monoclinic RbH2PO4 (P21/m): calculated and measured properties

Volume
- calculated, r2SCAN: 13.09 Å³/atom
- calculated, r2SCAN+rVV10: 12.58 Å³/atom
- experiment: 13.58 Å³/atom (diffraction)